Calculations on ThCs2Cl6 (space group Fm-3m, no. 225) with HSE yield a calculated largest energy gap near the Fermi level of 6.497 eV and a calculated HOMO-LUMO gap of 6.497 eV. With HSE, we obtain for the neutral carbon vacancy in a sheet of Sc2CF2 (calculated in a cell of 35 atoms) a calculated largest energy gap near the Fermi level of 1.518 eV and a calculated HOMO-LUMO gap of 0.000 eV. Calculations on arsenic-site tin (site 1 of 5) in Al4Ga3P2As5 (space group R3m, no. 160) (1 out of 15) with HSE yield a calculated largest energy gap near the Fermi level of 0.927 eV and a calculated HOMO-LUMO gap of 0.000 eV. Experiment gives SnCa2O4 (Pbam) a band gap of 5.05 eV. With HSE, we obtain for SnCa2O4 (space group Pbam, no. 55) a calculated largest energy gap near the Fermi level of 4.490 eV and a calculated HOMO-LUMO gap of 4.490 eV. With LC-ωPBE, we obtain for Cd2SSe (space group R3m) a calculated largest energy gap near the Fermi level of 6.214 eV and a calculated HOMO-LUMO gap of 6.214 eV. In experiments on undoped CuScO2 (3-layer polytype, R-3m), the optical gap is 3.88 eV (powder, UV-vis absorption spectra). With HSE, we obtain for scandium-site gadolinium in delafossite CuScO2 (space group R-3m, no. 166) (1 out of 7) (remark: doubtful: the k-points may have missed a band edge, or a crossing of bands) a calculated largest energy gap near the Fermi level of 3.642 eV and a calculated HOMO-LUMO gap of 3.642 eV. With HISS, we obtain for HgCd4SeTe4 (space group P1, no. 1) a calculated largest energy gap near the Fermi level of 1.375 eV and a calculated HOMO-LUMO gap of 1.375 eV. With LMBJ, we obtain for a neutral oxygen interstitial in BaHSI (space group P6_3mc, no. 186) (calculated in a cell of 32 atoms) a calculated largest energy gap near the Fermi level of 4.607 eV and a calculated HOMO-LUMO gap of 4.607 eV. With TASK, we obtain for Hg6BeTe7 (space group R3, no. 146) a calculated largest energy gap near the Fermi level of 0.282 eV and a calculated HOMO-LUMO gap of 0.282 eV. Calculations on indium-site titanium (site 1 of 2) in Al3In4N7 (space group I-4m2, no. 119) (dopant: Ti, 25%) with SCAN+rVV10 yield a calculated largest energy gap near the Fermi level of 1.549 eV and a calculated HOMO-LUMO gap of 0.000 eV. With HSE, we obtain for Te substituting for S (next to 2 Ca and 4 Ge) in Ca3GeS4 (space group Pmm2) (1 in 16) a calculated largest energy gap near the Fermi level of 1.683 eV and a calculated HOMO-LUMO gap of 1.683 eV. Calculations on tellurium-site antimony (next to 6 Sn) in Sn2Pb2SeTe3 (space group R3m, no. 160) (dopant: Sb, 8.33%) with HSE yield a calculated largest energy gap near the Fermi level of 0.223 eV and a calculated HOMO-LUMO gap of 0.000 eV. Calculations on the neutral sulfur vacancy in Na6S2O9 (space group I4/mmm, no. 139) (calculated in a cell of 34 atoms) with HSE yield a calculated largest energy gap near the Fermi level of 2.522 eV, a calculated HOMO-LUMO gap of 2.522 eV, a cell spin magnetic moment of 6 μB and a largest single-site spin moment (m_max) of 1.290 μB. With M05-2X, we obtain for neutral interstitial iodine in KICl2 (space group R-3m, no. 166) (calculated in a cell of 28 atoms) a calculated largest energy gap near the Fermi level of 4.483 eV, a calculated HOMO-LUMO gap of 4.483 eV, a cell spin magnetic moment of 1 μB and a largest single-site spin moment (m_max) of 0.542 μB. Experiment gives undoped ZnTiO3 (R-3) a band gap of 3.1 eV. With HSE, we obtain for Ni substituting for Zn in ilmenite-type ZnTiO3 (space group R-3) (25% Ni) a calculated largest energy gap near the Fermi level of 4.468 eV, a calculated HOMO-LUMO gap of 4.468 eV, a cell spin magnetic moment of 2 μB and a largest single-site spin moment (m_max) of 1.745 μB. Calculations on tin-site antimony (site 2 of 2) in Sn4AuK3 (space group Pmmn, no. 59) (1 out of 16) with r²SCAN (remark: doubtful) yield a calculated largest energy gap near the Fermi level of 0.308 eV. Calculations on magnesium-site germanium in MgCN2 (space group R-3m, no. 166) (1 out of 13) with HSE yield a calculated largest energy gap near the Fermi level of 4.193 eV and a calculated HOMO-LUMO gap of 4.193 eV. With GW (G₀W₀@r2SCAN), we obtain for I substituting for Cl (2-fold site) in WCl3Br (space group C2/m) (4.17% I) (remark: doubtful) a calculated largest energy gap near the Fermi level of 1.222 eV and a calculated HOMO-LUMO gap of 1.222 eV. With HSE, we obtain for tantalum-site tungsten in TaAlMg4O8 (space group F-43m, no. 216) (1 out of 4) a calculated largest energy gap near the Fermi level of 3.103 eV, a calculated HOMO-LUMO gap of 1.720 eV, a cell spin magnetic moment of 1 μB and a largest single-site spin moment (m_max) of 0.759 μB. With HSE, we obtain for In substituting for Zn in Rb4CdZnSn2 (space group C2/m) (1 in 4) a calculated largest energy gap near the Fermi level of 0.328 eV and a calculated HOMO-LUMO gap of 0.000 eV. With GGA-PBEsol, we obtain for a neutral gallium-on-indium antisite defect in Ga3InP4 (space group P-4m2, no. 115) (calculated in a cell of 32 atoms) a calculated largest energy gap near the Fermi level of 1.276 eV and a calculated HOMO-LUMO gap of 1.276 eV. With r²SCAN, we obtain for carbon-site oxygen (5-fold site) in alpha-Mg2C3 (dopant: O, 16.7%) a calculated largest energy gap near the Fermi level of 1.091 eV and a calculated HOMO-LUMO gap of 1.091 eV. With HSE, we obtain for a neutral cobalt-on-gadolinium antisite defect in AlCoGd3S7 (space group P6_3, no. 173) (calculated in a cell of 24 atoms) a calculated largest energy gap near the Fermi level of 1.594 eV, a calculated HOMO-LUMO gap of 1.594 eV, a cell spin magnetic moment of 37 μB and a largest single-site spin moment (m_max) of 7.030 μB. Calculations on Y substituting for Sr in SrSc2TiO6 (space group Pmn21) (1 in 4) with GW (G₀W₀@r2SCAN) yield a calculated largest energy gap near the Fermi level of 3.272 eV and a calculated HOMO-LUMO gap of 1.827 eV.